formula & space group & case & functional & remark & result & experimental value \\
\hline
δ-AuSn & - & - & r2SCAN & - & density of states within about 0.2 eV of the Fermi level 0.307 states/eV per atom; mean Fermi velocity 11.87 10⁵ m/s & - \\
orthorhombic Ta2Nb2C2TeS & Pmm2, No. 25 & +2% uniaxial strain along [010] & revPBE & - & density of states within about 0.2 eV of the Fermi level 0.332 states/eV per atom; energy relative to the unstrained cell 4.965 meV/atom; uniaxial stress, positive in tension 5.347 GPa & - \\
LiAg5Ge2 & Pm & on the lattice of LiAg5Sn2 & PBEsol & - & density of states within about 0.2 eV of the Fermi level 0.282 states/eV per atom & - \\
rhombohedral HfV4C2N3 & R3m, No. 160 & at 8 GPa & r2SCAN+rVV10 & - & density of states within about 0.2 eV of the Fermi level 0.575 states/eV per atom & - \\
hexagonal tungsten carbide (WC) & P63mc, No. 186 & +2.4% biaxial strain in the (0001) plane & LDA & - & density of states within about 0.2 eV of the Fermi level 0.449 states/eV per atom; energy relative to the unstrained cell 25.01 meV/atom; mean in-plane stress, positive in tension 14.52 GPa & - \\
tetragonal Ba2Mn3As2O2 & I-4m2, No. 119 & -3% uniaxial strain along [110] & r2SCAN & - & density of states within about 0.2 eV of the Fermi level 0.298 states/eV per atom; largest spin moment on one atom 4.072 μB & - \\
Ti4TeS3 & P-6m2 & - & PBE & - & density of states within about 0.2 eV of the Fermi level 0.629 states/eV per atom & - \\
orthorhombic CoAuInBi & Pmn21, No. 31 & - & r2SCAN & - & density of states within about 0.2 eV of the Fermi level 0.551 states/eV per atom & - \\
hexagonal PbMnS3 & P63mc, No. 186 & - & PBEsol & doubtful & density of states within about 0.2 eV of the Fermi level 0.194 states/eV per atom; spin polarisation near the Fermi level -16.29 % & - \\
LiRhNiBi & F-43m & - & PBEsol & - & density of states within about 0.2 eV of the Fermi level 0.807 states/eV per atom; mean Fermi velocity 3.797 10⁵ m/s & - \\
rhombohedral Pd3Au3Sn2 & R-3m, No. 166 & on the lattice of Co3Au3Sn2 & PBEsol & - & density of states within about 0.2 eV of the Fermi level 0.309 states/eV per atom & - \\
orthorhombic NbMoRuCo & Pmmm, No. 47 & - & r2SCAN & - & density of states within about 0.2 eV of the Fermi level 1.013 states/eV per atom; mean Fermi velocity 4.608 10⁵ m/s & - \\
tetragonal TiNb3Ru4 & P4/mmm, No. 123 & -1.2% biaxial strain in the (001) plane & PBE & - & density of states within about 0.2 eV of the Fermi level 1.177 states/eV per atom; energy relative to the unstrained cell 4.250 meV/atom; mean in-plane stress, positive in tension -2.650 GPa & - \\
tetragonal CoPtAl2 & P4/mmm, No. 123 & - & optB86b-vdW & - & density of states within about 0.2 eV of the Fermi level 0.360 states/eV per atom; mean Fermi velocity 5.743 10⁵ m/s; spin polarisation near the Fermi level 11.16 %; largest spin moment on one atom 0.762 μB & - \\
tetragonal silver indium oxide (AgInO2) & P4/mmm, No. 123 & - & PBE & - & density of states within about 0.2 eV of the Fermi level 0.220 states/eV per atom; mean Fermi velocity 8.441 10⁵ m/s & - \\
trigonal HfMoN2 & P-3m1, No. 164 & +3% biaxial strain in the (0001) plane, other dimensions held & PBE & doubtful & density of states within about 0.2 eV of the Fermi level 0.360 states/eV per atom; mean Fermi velocity 3.267 10⁵ m/s & - \\
trigonal HfZrTiN3 & P3m1, No. 156 & - & PBEsol & - & density of states within about 0.2 eV of the Fermi level 0.354 states/eV per atom & - \\
hexagonal InGaSe3 & P63/mmc, No. 194 & on the lattice of InGaS3 & PBEsol & doubtful & density of states within about 0.2 eV of the Fermi level 0.022 states/eV per atom & - \\
monoclinic Au3CuSn4 & P2/m, No. 10 & -2.4% biaxial strain in the (010) plane, other dimensions held & r2SCAN & - & density of states within about 0.2 eV of the Fermi level 0.302 states/eV per atom; mean in-plane stress, positive in tension -5.488 GPa & - \\
tetragonal La2Mn2O3Se2 & I4/mmm, No. 139 & no spin & PBE & - & density of states within about 0.2 eV of the Fermi level 0.925 states/eV per atom & - \\
SnGe & Fmmm & +1.2% shear strain between [100] and [010] & LDA & - & density of states within about 0.2 eV of the Fermi level 0.387 states/eV per atom; mean Fermi velocity 8.936 10⁵ m/s & - \\
tetragonal SiTeH2 & P4/mmm, No. 123 & - & rev-vdW-DF2 & - & density of states within about 0.2 eV of the Fermi level 0.327 states/eV per atom & - \\
orthorhombic NiAl2 & Cmcm, No. 63 & - & LDA & - & density of states within about 0.2 eV of the Fermi level 0.431 states/eV per atom & - \\
Zr2TiVSi4 & Pmm2 & at 6 GPa & AM05 & - & density of states within about 0.2 eV of the Fermi level 0.497 states/eV per atom & - \\
BaSrIrO4 & I4mm & +3% shear strain between [110] and [001] & PW91 & - & density of states within about 0.2 eV of the Fermi level 0.532 states/eV per atom & - \\
tetragonal aluminum antimonide (AlSb) & P4/mmm, No. 123 & - & RPBE & - & density of states within about 0.2 eV of the Fermi level 0.551 states/eV per atom; mean Fermi velocity 12.49 10⁵ m/s & - \\
HfZrV2Si4 & Pm & - & PBEsol & - & density of states within about 0.2 eV of the Fermi level 0.659 states/eV per atom & - \\
PtNi3Ga4 & R3 & - & PBE & - & density of states within about 0.2 eV of the Fermi level 0.327 states/eV per atom & - \\
hexagonal In2AlBC2 & P-6m2, No. 187 & at 2 GPa & PBEsol & - & density of states within about 0.2 eV of the Fermi level 0.314 states/eV per atom & - \\
double perovskite Ba2CoMoO6 & - & at 10 GPa & SCAN & - & density of states within about 0.2 eV of the Fermi level 0.408 states/eV per atom; spin polarisation near the Fermi level -99.93 %; largest spin moment on one atom 2.665 μB & Ba2CoMoO6 (Fm-3m) at ambient pressure: ordered moment = 2 μB (for Co, 4 K, neutron diffraction) \\
orthorhombic AuTe2I & Pmma, No. 51 & +3% shear strain between [010] and [100] & PBE & doubtful & density of states within about 0.2 eV of the Fermi level 0.148 states/eV per atom & - \\
TiGeSi & C2/c & +1.6% biaxial strain in the (001) plane & WC & - & density of states within about 0.2 eV of the Fermi level 0.357 states/eV per atom & - \\